DFT results

compound; symmetry; system; functional; volume [Å³/atom]; measured
orthorhombic Co3 Ta1; Fmmm; -; DFT (r2SCAN); 12.1; Co3 Ta1 (Pm-3m): volume 12.36 Å³/atom (diffraction)
Cr3Si-type Nb₃Rh; -; (001) biaxial strain, ε = -0.75%; r2SCAN-L; 17.0; unstrained Nb3Rh (Pm-3n): volume 16.73 Å³/atom (diffraction)
ZrGeO4; I41/a; -; DFT (LDA); 10.1; volume 10.41 Å³/atom (diffraction)
tetragonal Co1 Ga2; P4/mmm; -; hybrid DFT (HSE06); 14.6; -